Calculated properties

brannerite-type MgV2O6 [C2/m] by vdW-DF-cx -> ΔE_f -2.55 eV atom⁻¹ [measured: formation enthalpy = -526.19 kcal/mol, or -2.5353 eV/atom (298 K)]
Ca5(PO4)3F [P63/m] by RPBE -> ΔE_f -2.82 eV atom⁻¹ [measured: formation enthalpy = -6872.2 kJ/mol (fluorapatite, 298 K)]
Na5Al3F14 [P4/mnc] by r2SCAN -> ΔE_f -3.54 eV atom⁻¹ [measured: formation enthalpy = -7581.4 kJ/mol (chiolite, single crystal, 298.15 K, solid-electrolyte emf)]
orthoferrite SmFeO3 by vdW-DF-cx -> ΔE_f -2.54 eV atom⁻¹ [measured: formation enthalpy = -1367 kJ/mol (compiled experimental thermochemistry)]